First-principles data

LDA run on cubic Ni₃Si [Pm-3m, No. 221] finished: average volume per atom = 10.1 A^3/atom
PBEsol run on rhombohedral Sn₄CdSTe₄ [R3m, No. 160] finished: average volume per atom = 28.6 A^3/atom
PBEsol run on rhombohedral Pd₃B₂ [R-3c, No. 167] finished: average volume per atom = 11.7 A^3/atom
GFN1-xTB (tight binding) run on orthorhombic Al₃P₂As [Imm2, No. 44], under 1 GPa finished: average volume per atom = 21.1 A^3/atom
AM05 run on cubic MgHfRuRh [F-43m, No. 216] finished: average volume per atom = 15.6 A^3/atom
r²SCAN run on Ca2PdAu [Fm-3m], -1% biaxial strain in the (110) plane finished: average volume per atom = 22.3 A^3/atom
r2SCAN+rVV10 run on monoclinic Lu₂NbBiO₈ [C2, No. 5] finished: average volume per atom = 12.1 A^3/atom
LDA run on Rb2LiTlI4 [P2/m] finished: average volume per atom = 38.2 A^3/atom
PBEsol run on HfZrAl [Pm] finished: average volume per atom = 20.1 A^3/atom
LDA run on W finished: average volume per atom = 15.4 A^3/atom [experiment: volume = 15.85 Å³/atom (298 K, diffraction)]
PBEsol run on cubic NbNi₅ [F-43m, No. 216], under 4 GPa finished: average volume per atom = 11.3 A^3/atom
BLYP run on tetragonal PtGe [P4/nmm, No. 129] finished: average volume per atom = 18.1 A^3/atom [experiment: PtGe (Pnma): volume = 16.08 Å³/atom (diffraction)]
SevenNet-l3i5 (machine-learned potential) run on monoclinic Cs₂Ga₂BiAsO [Cm, No. 8] finished: average volume per atom = 31.6 A^3/atom
optPBE-vdW run on tetragonal SrLa₂Te₂F₄ [I4/mmm, No. 139] finished: average volume per atom = 21.7 A^3/atom
LDA run on trigonal WMoS₃Se [P3m1, No. 156], under 1 GPa finished: average volume per atom = 17.2 A^3/atom
PBEsol run on V3Ru [Immm] finished: average volume per atom = 12.9 A^3/atom